Calculated properties

monoclinic Sn2GeC (Pm) was studied in LAK, where its average DOS within approximately ±0.4 eV of the Fermi level equals 0.288 states/eV per atom.

tetragonal Ti2Ag (I4/mmm) (+2% biaxial strain in the (001) plane, other dimensions held) was studied in DFT-r2SCAN, where its average DOS within approximately ±0.2 eV of the Fermi level equals 0.546 states/eV per atom, its mean Fermi velocity ⟨v_F⟩ equals 3.878 10⁵ m/s, its energy relative to the unstrained structure equals 9.795 meV per atom and its direction-averaged in-plane stress σ_ip (positive for tension) equals 4.599 GPa.

Ga2AlN3 (Cm) (-4.5% biaxial strain in the (100) plane, other dimensions held) was studied in PET-OMAD-S (machine-learned potential), where its energy relative to the unstrained structure equals 67.53 meV per atom and its direction-averaged in-plane stress σ_ip (positive for tension) equals -23.82 GPa.

Within MACE-MPA-0 (machine-learned potential), orthorhombic FeB (iron monoboride) (Pnma) (+2.4% uniaxial strain along [010]) is found to have an energy relative to the unstrained structure of 3.554 meV per atom and a uniaxial stress (tension positive) of 6.065 GPa.

As measured, unstrained MnO2 (P42/mnm) has an ordered moment of 2.34 μB (for Mn). beta-MnO2 (P42/mnm) (+1.2% biaxial strain in the (001) plane) was studied in PW91, where its density of states at the Fermi energy equals 0.255 states/eV per atom and its maximum site-projected spin moment equals 2.372 μ_B.

Within rVV10, tetragonal Li2PbSn (P4/mmm) (-1.5% uniaxial strain along [110]) (remark: doubtful: the k-mesh, or the interpolation on it, may be too coarse) is found to have an average DOS within approximately ±0.2 eV of the Fermi level of 0.401 states/eV per atom and a mean Fermi velocity ⟨v_F⟩ of 9.709 10⁵ m/s.

Within PET-OMAD-S (machine-learned potential), orthorhombic InYB2N4 (Pmm2) is found to have a cell volume per atom of 10.8 Å^3/atom.

orthorhombic SrSnO3 (strontium stannate) (Imma) (-3% biaxial strain in the (001) plane) was studied in DFT-PBEsol, where its distance from strontium to the furthest atom in its first coordination sphere equals 2.561 Å and its out-of-plane strain ε_⊥ for the (001) orientation equals 2.080 %.

tetragonal InGaB2N4 (P-42m) was studied in DFT-r2SCAN, where its calculated electronic band gap equals 2.29 eV.

Within MACE-MPA-0 (machine-learned potential), rhombohedral ZrNiSi4 (R-3m) is found to have an isotropic shear modulus μ (Hill approximation) of 61.81 GPa, a Young's modulus (Voigt–Reuss–Hill average) of 155.4 GPa, a single-crystal elastic constant C11 of 162.8 GPa, a single-crystal elastic constant C12 of 67.68 GPa, a single-crystal elastic constant C13 of 66.82 GPa and a single-crystal elastic constant C33 of 247.5 GPa.

When unstrained SiC (3C (zinc blende), F-43m) is measured, the highest zone-centre phonon is 797.5 cm⁻¹ (292 K, FTIR reflectance). Within SevenNet-l3i5 (machine-learned potential), SiC (R-3m) (-0.8% uniaxial strain along [11-20]) (remark: without LO-TO splitting) is found to have a maximum zone-center phonon frequency (no LO-TO splitting) of 859 cm⁻¹.

AgCrTe2 (R3m) (+3% biaxial strain in the (0001) plane) was studied in DFT-PBE, where its cell volume per atom equals 27.4 Å^3/atom.

Within DFT-r2SCAN, PdPtPI (P3m1) is found to have an average DOS within approximately ±0.2 eV of the Fermi level of 0.800 states/eV per atom.

TaW2 (Fmmm) (+0.75% biaxial strain in the (001) plane) was studied in DFT-PBE, where its lattice parameter a equals 3.240 Å, its unit-cell parameter b equals 4.608 Å, its unit-cell parameter c equals 13.53 Å, its crystal density equals 18.04 g cm⁻³, its average nearest-neighbour interatomic distance equals 2.749 Å and its smallest first-neighbour distance of tantalum equals 2.805 Å.

orthorhombic WMoO6 (Pmm2) (-4.5% biaxial strain in the (001) plane) was studied in DFT (LDA), where its energy relative to the unstrained structure equals 78.16 meV per atom and its direction-averaged in-plane stress σ_ip (positive for tension) equals -18.41 GPa.

Within DFT-r2SCAN, orthorhombic Ta2Nb2AsP3 (Pmm2) (-2.4% uniaxial strain along [100]) (remark: doubtful: the k-mesh, or the interpolation on it, may be too coarse) is found to have an average DOS within approximately ±0.2 eV of the Fermi level of 0.107 states/eV per atom.

Within MACE-MPA-0 (machine-learned potential), orthorhombic Ti3VSi4 (Pmmm) is found to have a cell volume per atom of 14.0 Å^3/atom.

Within DFT-PBEsol, GeBiSbS4 (I-4m2) is found to have a crystal density of 5.398 g cm⁻³, an average nearest-neighbour interatomic distance of 2.691 Å, a lattice parameter a of 5.481 Å, a unit-cell parameter c of 10.89 Å and an average distance from the S site to the atoms in its nearest-neighbour shell of 2.735 Å.

Ta2NbN3 (P3) (-1.6% uniaxial strain along [11-20]) was studied in DFT-r2SCAN (remark: doubtful: the average over energy may be far from the value at the Fermi level itself, and can even change the other way), where its average DOS within approximately ±0.4 eV of the Fermi level equals 0.110 states/eV per atom.

monoclinic Sn2GeSi7 (Cm) was studied in DFT-PBEsol, where its calculated electronic band gap equals 0.23 eV.

Within MACE-MPA-0 (machine-learned potential), tetragonal Na4PtO4 (I4/m) is found to have a cell volume per atom of 13.9 Å^3/atom.

A sheet of Mg2Cd2I5Cl3 (+1% biaxial strain in its plane) was studied in DFT-HSE06, where its calculated electronic band gap equals 3.27 eV.

hexagonal VReTe4 (P-6m2) (on the lattice of MoReTe4) was studied in rev-vdW-DF2, where its average nearest-neighbour interatomic distance equals 2.703 Å and its average V-site bond length (6 nearest neighbors) equals 2.705 Å.

Within DFT-PBE, tetragonal CrAsO4 (chromium(III) arsenate) (I-4) (on the lattice of AlAsO4) (remark: without LO-TO splitting) is found to have a maximum zone-center phonon frequency (no LO-TO splitting) of 736 cm⁻¹.